Calculated properties

At the HSE06 level, a Sr3AlO4F(112) slab (I4/mcm) (terminated by a half-occupied layer of Sr4O2, with 2 O beneath, from the bulk band edges) shows an electron affinity of -2.27 eV.

At the r2SCAN+rVV10 level, PdCrTe4 (P2/m) shows a net magnetic moment of 0.00 μB per atom.

According to HSE06, a (001) slab of La2O2(O2) (C2/m) (O-terminated, with La beneath, from the bulk band edges) has an electron affinity of 0.84 eV.

At the r2SCAN+U level, paramontroseite VO2 (Pnma) shows a volume of 10.7 Å³ per atom. As measured, VO2 (Pnma) has a volume of 11.21 Å³/atom (diffraction).